{"formula": "Cu₆Pt", "sg": "R3̄, rhombohedral", "xc": "EAM (force field)", "remark": "without LO-TO splitting", "highest Γ-point phonon frequency [cm-1]": 267}
{"formula": "zinc telluride", "case": "+1.2% shear strain between [110] and [001]", "xc": "PBEsol+D3(BJ)", "calculated bandgap [eV]": 1.4, "measured": "unstrained ZnTe (F-43m): band gap = 2.39 eV (2 K)"}
{"formula": "Al₂CoIr₂FeZr₂", "sg": "P4̄m2, tetragonal", "case": "+1% uniaxial strain along [001]", "xc": "HSE06 hybrid DFT", "average DOS within approximately ±0.2 eV of the Fermi level [states/eV per atom]": 0.109, "spin polarization ratio near the Fermi energy [%]": 99.99, "max. atomic spin moment ms [μB]": 1.613}
{"formula": "C₃₁H₂₇NO", "sg": "P1, triclinic", "xc": "rVV10", "volume per atom [Å3/atom]": 9, "measured": "volume = 9.54 Å³/atom (293 K, diffraction)"}
{"formula": "ReTiV₂S₈", "sg": "Pmm2, orthorhombic", "case": "Pmm2 order with 0% unlike pairs", "xc": "PBEsol+DMFT", "largest long-lived d-shell local moment in the paramagnetic state [μB]": 0.498, "maximum equal-time d-shell moment [μB]": 1.818, "ratio of the quasiparticle effective mass to the band mass": 1.428}
{"formula": "Pt2RhCo4Ni", "sg": "P4/mmm", "xc": "GGA-PBEsol", "ΔHf [eV/atom]": 0.0}
{"formula": "HfGeSe", "sg": "P4/nmm, tetragonal", "xc": "r2SCAN meta-GGA", "calculated bandgap [eV]": 0.0}
{"formula": "PbFeTi", "sg": "P6₃/mmc, hexagonal", "xc": "r2SCAN meta-GGA", "remark": "not the ground state; doubtful", "max. atomic spin moment ms [μB]": 2.436}
{"formula": "GaPt₃Y₄", "sg": "Pmm2, orthorhombic", "case": "+2% biaxial strain in the (001) plane", "xc": "r2SCAN meta-GGA", "largest Ga–ligand distance in the first coordination shell [angstrom]": 3.068, "out-of-plane strain ε⊥ for the (001) orientation [%]": -2.048}
{"formula": "Ge₂H₁₂B₂N₂", "sg": "P2₁/c, monoclinic", "xc": "rSCAN", "remark": "doubtful: it includes the strain energy of another functional's geometry", "ΔHf [eV/atom]": -0.2}
{"formula": "ScHfTaO6", "sg": "P-31c", "case": "-1.5% biaxial strain in the (0001) plane", "xc": "ωB97X", "calculated bandgap [eV]": 10.4}
{"formula": "SnHgAg₂S₂Se₂", "sg": "Cm, monoclinic", "xc": "r2SCAN+D3(BJ)", "remark": "doubtful", "extinction coefficient k at 589 nm": 0.826}
{"formula": "PdOsSc₂", "sg": "P4/mmm, tetragonal", "xc": "OFR2", "average DOS within approximately ±0.2 eV of the Fermi level [states/eV per atom]": 0.306}
{"formula": "Al₅CoTi₂", "sg": "P4/mmm, tetragonal", "case": "at 4.5 GPa", "xc": "DFT-LDA", "remark": "doubtful: the smearing may have much effect on the result", "total magnetic moment per atom [μB per atom]": 0.0}
{"formula": "Sn2CdHgTe4", "sg": "P2/m", "xc": "BLYP", "remark": "doubtful: it includes the strain energy of another functional's geometry", "ΔHf [eV/atom]": -0.2}
{"formula": "TaPt2", "sg": "Fd-3m", "xc": "MACE-MPA-0 (machine-learned potential)", "volume per atom [Å3/atom]": 16, "measured": "TaPt2 (Cmcm): volume = 15.90 Å³/atom (diffraction)"}
{"formula": "SnGe4Si7", "sg": "P3m1", "case": "+3% biaxial strain in the (0001) plane", "xc": "r2SCAN meta-GGA", "out-of-plane strain ε⊥ for the (0001) orientation [%]": -1.051}
{"formula": "Al₃Ga₃InAs₇", "sg": "R3m, rhombohedral", "case": "-1.5% biaxial strain in the (0001) plane", "xc": "GGA-PBEsol", "directionally averaged hole effective mass (harmonic mean) [mₑ]": 0.177, "E(ε) − E(0) [meV atom⁻¹]": 5.079, "average in-plane stress (tensile positive) [GPa]": -2.359}
{"formula": "A15 SnV₃", "case": "-1.5% biaxial strain in the (111) plane", "xc": "HSE06 hybrid DFT", "average DOS within approximately ±0.2 eV of the Fermi level [states/eV per atom]": 0.828, "E(ε) − E(0) [meV atom⁻¹]": 1.514, "average in-plane stress (tensile positive) [GPa]": -1.749}
{"formula": "Ni₂Co₄Fe", "sg": "R3m, rhombohedral", "case": "-1.5% biaxial strain in the (0001) plane", "xc": "r2SCAN meta-GGA", "total magnetic moment per atom [μB per atom]": 1.6}
{"formula": "In₈CuAgNi₂", "sg": "P422, tetragonal", "xc": "GGA-PBEsol", "volume per atom [Å3/atom]": 19}
{"formula": "CuMnO2", "sg": "P-1", "case": "-2% uniaxial strain along [100]", "xc": "PBEsol+DMFT", "largest long-lived d-shell local moment in the paramagnetic state [μB]": 3.903, "maximum equal-time d-shell moment [μB]": 3.981}
{"formula": "CdPb₂S₃", "sg": "I4/mmm, tetragonal", "case": "+1% biaxial strain in the (110) plane", "xc": "DSH", "calculated bandgap [eV]": 1.0}
{"formula": "In4BiAs2Sb", "sg": "C2", "xc": "PBE0", "remark": "doubtful: the k-mesh, or the interpolation on it, may be too coarse", "calculated bandgap [eV]": 0.6}